| Crystal | Symmetry | Case | Functional | Result | experiment |
|---|---|---|---|---|---|
| LaPO4 | I41/amd | - | HSE06 | calculated smallest direct gap 7.465 eV | LaPO4 (P21/c): band gap 8.7 eV |
| shandite-type Ni3Sn2S2 | R-3m | -0.75% biaxial strain in the (0001) plane | PET-OMat-S (machine-learned potential) | volume 16 Å³ per atom | unstrained Ni3Sn2S2 (R-3m): volume 16.25 Å³/atom (diffraction) |